r2SCAN predicts that AuZrPO5 in #15 (on the lattice of AgZrPO5) has a mean distance to the nearest neighbour of 1.733 Å and a mean distance from the Au site to its 3 nearest neighbours of 2.338 Å. r2SCAN predicts that AuBiTe in #15 has a lattice constant a of 12.29 Å, a lattice constant b of 4.686 Å, a lattice constant c of 12.83 Å, a density of 10.01 g/cm³, a mean distance to the nearest neighbour of 2.769 Å and a β of the conventional cell of 106.6 °. PBEsol gives cubic perovskite BaNbO3 in Pm-3m (at 3 GPa) a density of states within about 0.2 eV of the Fermi level of 0.240 states/eV per atom. MACE-MPA-0 (machine-learned potential) predicts that TaSiCSn in #25 (remark: without LO-TO splitting) has a highest zone-center phonon of 622 cm-1. LDA predicts that Ru4Pd4Ni in I4/mmm (+1% uniaxial strain along [001]) has a density of states within about 0.2 eV of the Fermi level of 1.480 states/eV per atom. BEEF-vdW predicts that Ti2SSeTe2 in #160 has a formation energy of -0.86 eV/atom. PBEsol gives V6Cr5Tl in Immm a formation energy of 0.09 eV/atom. TM gives VWB2 in Amm2 a density of states within about 0.2 eV of the Fermi level of 0.439 states/eV per atom and a mean Fermi velocity of 4.727 10⁵ m/s. PBEsol gives La2Ni4P3 in #119 a bulk modulus of 143 GPa. r2SCAN predicts that Mg2CdY3Cu3 in Amm2 has a volume of 21.0 Å³/atom. MACE-MPA-0 (machine-learned potential) gives Hf2MoCo6Al3 in P4/mmm (+3.6% biaxial strain in the (001) plane) an energy relative to the unstrained cell of 10.85 meV/atom and a mean in-plane stress, positive in tension of 2.729 GPa. r2SCAN-L predicts that Cd7S2Se2Te3 in #160 has an electron effective mass of 0.09 m_e. vdW-DF2 predicts that Al5As4Sb in #82 (+1.5% uniaxial strain along [001]) has a volume of 26.4 Å³/atom. LDA predicts that FeGa3 in P42/mnm (+6.75% shear strain between [100] and [001]) has a calculated smallest direct gap of 0.664 eV. MS1 gives anatase TiO2 a volume of 11.6 Å³/atom. Measurements on it find a volume of 11.37 Å³/atom (298 K, diffraction). PET-OMat-S (machine-learned potential) gives HgIn4P4Te in #160 a formation energy of -0.19 eV/atom. HSE06@PBE predicts that a freestanding sheet of As2Se3 has a calculated smallest direct gap of 1.380 eV. Stillinger-Weber (force field) gives Hg3ZnSe3Te in #6 a bulk modulus of 53 GPa. r2SCAN predicts that Tl3SbF6 in #146 has a hole mass (harmonic mean over directions) of 1.877 m_e. LDA gives Cs3InBr6 in Fm-3m a calculated smallest direct gap of 2.566 eV. PBEsol predicts that InZnBi in #8 has a mean distance from the Zn site to its first shell of neighbours of 2.851 Å. TM predicts that LiIrS2 in #164 has a formation energy of -0.79 eV/atom. RPA@r2SCAN predicts that Rh5Pt in #189 has a formation energy of 0.02 eV/atom. PBEsol predicts that Al4Ta3NbO16 in #5 has a hole mass (harmonic mean over directions) of 1.811 m_e. r2SCAN-L gives SrAsH in #160 (+1.5% biaxial strain in the (0001) plane, other dimensions held) an electron effective mass of 0.40 m_e. BEEF-vdW gives In2ZnN in Cmcm a density of states within about 0.2 eV of the Fermi level of 0.220 states/eV per atom. HSE12 gives CaPdPtGe2 in I-4m2 a volume of 18.8 Å³/atom. MS1 gives FeAlGe in #107 a density of states within about 0.2 eV of the Fermi level of 0.189 states/eV per atom, a mean Fermi velocity of 5.376 10⁵ m/s, a spin polarisation near the Fermi level of 100 % and a largest spin moment on one atom of 1.174 μB. PBEsol gives Ti3Fe2Pd in P4/mmm a density of states within about 0.2 eV of the Fermi level of 0.680 states/eV per atom, a shear modulus (Hill average) of 75.23 GPa, a Young's modulus (Hill average) of 199.8 GPa, an elastic constant C11 of 360.7 GPa, an elastic constant C12 of 79.99 GPa and an elastic constant C13 of 139.8 GPa. r2SCAN predicts that Ta3TeSe5 in #8 (remark: doubtful: it includes the strain energy of another functional's geometry) has a formation energy of -0.83 eV/atom. r2SCAN+rVV10+SOC gives C12H14MnN4O14 in #2 a largest spin moment on one atom of 4.252 μB and a largest orbital moment on one atom, in size of 0.011 μB. PBEsol gives Ca2CrO4 in #139 (spins alternating (001) planes) a lattice constant a of 3.662 Å, a lattice constant c of 11.92 Å, a density of 4.075 g/cm³ and a mean distance to the nearest neighbour of 1.985 Å.